Relaxed structures from a DFT study of Ca on Ga's site in GaAs (F-43m)

They can include metastable forms and reference structures, such as a clean host or a free molecule. Learned potentials proposed many of the starting structures, and made any amorphous part.

A periodic cell (As27CaGa26, charge -1), relaxed in r2SCAN with forces of up to 0.11 eV/Å left:
54
Lattice="-8.502 0 8.502 0 8.502 8.502 -8.502 8.502 0" pbc="T T T"
Ga -5.674 2.869 2.823
Ga -2.88 0.098 2.869
Ga -8.452 5.603 2.905
As -4.242 4.298 4.223
As -7.066 7.122 4.229
As -9.894 9.984 4.233
Ga -8.502 8.531 5.644
Ga -2.839 2.873 5.651
Ga -5.68 5.681 5.66
As -9.883 12.795 7.035
As -7.088 4.248 7.075
As -9.912 7.109 7.061
As -4.247 7.116 7.05
As -12.767 9.948 7.065
As -7.068 9.951 7.059
Ga -2.909 5.608 8.432
Ga -5.731 2.784 8.514
Ga -8.493 5.688 8.483
Ga -11.335 8.536 8.472
Ga -5.656 8.527 8.488
Ga -8.494 11.368 8.479
Ca -8.82 16.444 8.873
As -9.913 4.274 9.902
As -12.759 7.127 9.893
As -7.069 7.107 9.904
As -15.642 9.914 9.889
As -9.906 9.945 9.897
As -4.249 9.981 9.886
As -12.807 12.689 9.854
As -7.053 12.797 9.871
As -10.513 15.013 10.499
Ga -8.444 2.865 11.294
Ga -11.317 5.726 11.302
Ga -5.623 5.689 11.309
Ga -8.485 8.533 11.324
Ga -14.176 8.597 11.296
Ga -11.328 11.366 11.322
As -9.907 7.125 12.747
As -12.735 9.935 12.735
As -15.56 12.773 12.704
As -7.081 9.947 12.759
As -9.865 12.685 12.809
As -12.778 15.663 12.775
Ga -8.43 5.699 14.11
Ga -14.145 11.371 14.135
Ga -11.319 14.189 14.123
Ga -5.684 8.511 14.175
Ga -11.305 8.591 14.175
Ga -8.533 11.271 14.238
As -15.532 15.566 15.515
As -12.71 12.766 15.557
As -9.89 9.882 15.656
Ga -11.3 11.353 16.937
Ga -14.124 14.201 16.916
